LDA gives AsSbSe2Te (R3m) (remark: without LO-TO splitting) a highest optical phonon frequency at Γ of 208 cm^-1.
rVV10 gives SnPtS4 (P-3m1) (+0.75% biaxial strain in the (0001) plane) a conduction-band effective mass of 0.39 m0.
r²SCAN+rVV10 predicts that Hf2SrBaO6 (P4/mmm) ((001) in-plane biaxial strain of +3%) has a strain energy of 29.18 meV atom⁻¹ and a mean biaxial stress (tension positive) of 10.66 GPa.
PBEsol gives BeCaO4 (P2_1/c) a S-wave velocity of the polycrystalline material of 4.146 km s⁻¹ and a θD from elastic constants of 657.1 K.
LDA gives antifluorite Na2Se ((110) in-plane biaxial strain of +2%) a strain energy of 3.513 meV atom⁻¹ and a mean biaxial stress (tension positive) of 1.055 GPa.
r²SCAN+D3(BJ) gives an atomically thin sheet of CdSnSe2 (uniaxial strain εxx = +3%, x ∥ shortest lattice vector) a conduction-band effective mass of 0.33 m0.
PBEsol predicts that Ru6GaSn (P-6m2) (on the lattice of Mn6GaSn) has an average DOS within approximately ±0.2 eV of the Fermi level of 1.338 states/eV per atom.
PBE predicts that PdRb2C2 (P-3m1) (+1.5% biaxial strain parallel to (0001), zero out-of-plane strain) has an average nearest-neighbor distance of 2.209 angstrom, a distance from carbon to the closest atom in its first coordination shell of 1.274 angstrom and a maximum distance from C to its first-shell neighbors of 1.274 angstrom.
r2SCAN gives AgNi2Mn3P3 (Amm2) ((001) in-plane biaxial strain of +1.6%) an average DOS within approximately ±0.2 eV of the Fermi level of 0.598 states/eV per atom, a spin polarization near EF of -28.37 % and a largest single-site spin moment (m_max) of 3.400 μB.
PBEsol gives AlScN2 (R3m) ((10-10) in-plane biaxial strain of -0.75%) a min. optical phonon freq. at Γ (imag. as negative) of 158.1 cm^-1, an orientationally averaged electronic relative permittivity εr,∞ of 6.003 and a directionally averaged long-wavelength refractive index of 2.450.
PBE predicts that Ti2ZnMgO6 (R3) has a formation energy of -2.69 eV/atom.
AM05 predicts that Cu (remark: doubtful: it includes the strain energy of another functional's geometry) has a relative energy vs. the P63/mmc polymorph of -2.59 meV atom⁻¹.
LDA gives CuAu-ordered AlGaAs2 (P-4m2) (remark: doubtful) an orientationally averaged electronic relative permittivity εr,∞ of 11.38.
In experiments on HGaO2 (α, Pnma), the optical gap is 5.27 eV (direct allowed transition, sol-gel dip-coated film on quartz, UV-VIS absorption). r²SCAN+rVV10 gives HGaO2 (Pnnm) a computed energy band gap of 4.16 eV.
AM05 gives defect chalcopyrite Ga2ZnS4 (+2% biaxial strain parallel to (001), zero out-of-plane strain) a conduction-band effective mass of 0.22 m0.
As measured, unstrained MnNaO2 (C2/m) has a volume of 10.70 Å³/atom (diffraction). PET-OMat-S (machine-learned potential) predicts that MnNaO2 (P-1) ((001) in-plane biaxial strain of -2.4%) has a volume of 10.9 Å^3/atom.
PBEsol gives NiAs-type SnPt (P6_3/mmc) (-3% strain along the [11-20] axis, no transverse cell relaxation) a min. optical phonon freq. at Γ (imag. as negative) of 84.78 cm^-1.
rigid-ion Morse (force field) predicts that ZnCoO2 (P3m1) ((0001) in-plane biaxial strain of -1.2%) has a volume of 11.7 Å^3/atom.
PBE predicts that Nb3ZrN4 (R-3m) (4 GPa) has a unit-cell edge length a of 3.147 angstrom, a lattice parameter c of 30.64 angstrom, a mass density of 8.075 g cm⁻³, an average nearest-neighbor distance of 2.211 angstrom, a distance from niobium to the closest atom in its first coordination shell of 2.196 angstrom and a maximum distance from Nb to its first-shell neighbors of 2.217 angstrom.
When KCdF3 (Pnma) is measured, the volume is 16.13 Å³/atom (diffraction). PBEsol+D3(BJ) gives cubic KCdF3 (Pm-3m) a volume of 16.5 Å^3/atom.
LAK predicts that InCuSnBi (P3m1) (remark: doubtful) has a mean Fermi speed of 8.490 10⁵ m/s.
PET-OMat-S (machine-learned potential) predicts that NiCo2Ru6Nb3 (Pmm2) has a volume of 14.0 Å^3/atom.
LDA gives SnHgMn2 (Pmmm) ((100) in-plane biaxial strain of +4.5%) an average DOS within approximately ±0.4 eV of the Fermi level of 0.691 states/eV per atom and a largest single-site spin moment (m_max) of 3.932 μB.
PBEsol predicts that GaIn3N4 (P-43m) ((110) in-plane biaxial strain of +3.6%) has a strain energy of 30.38 meV atom⁻¹ and a mean biaxial stress (tension positive) of 9.303 GPa.
PBE gives InScCdO4 (R3m) (+3% strain along the [0001] axis, no transverse cell relaxation) an average nearest-neighbor distance of 2.159 angstrom, a distance from cadmium to the closest atom in its first coordination shell of 2.228 angstrom and a maximum distance from Cd to its first-shell neighbors of 2.241 angstrom.
When unstrained WS2 (P63/mmc) is measured, the volume is 17.68 Å³/atom (diffraction). LDA gives WS2 (P6_3/mmc) ((0001) in-plane biaxial strain of -2.4%) a volume of 16.4 Å^3/atom.
PBE predicts that Al3GaO6 (Cm) (+2% biaxial strain parallel to (100), zero out-of-plane strain) has an average nearest-neighbor distance of 1.833 angstrom, a distance from gallium to the closest atom in its first coordination shell of 1.975 angstrom and a maximum distance from Ga to its first-shell neighbors of 2.135 angstrom.
rev-vdW-DF2 gives beta-H2CoO2 ((0001) in-plane biaxial strain of -1.5%) a magnetic moment of 0.60 μB/atom.
optB88-vdW predicts that InP (-0.75% strain applied along the [110] axis) has a min. optical phonon freq. at Γ (imag. as negative) of 286.6 cm^-1.
MACE-MPA-0 (machine-learned potential) predicts that AlScO3 (R32) has a min. optical phonon freq. at Γ (imag. as negative) of 166.2 cm^-1.
PBE0@PBE gives AlGa2As2Sb (Imm2) (+1.5% strain applied along the [100] axis) a computed smallest direct gap of 1.647 eV.
PBEsol predicts that In2GaAlS6 (P-6m2) (at 1 GPa) has a volume of 20.4 Å^3/atom.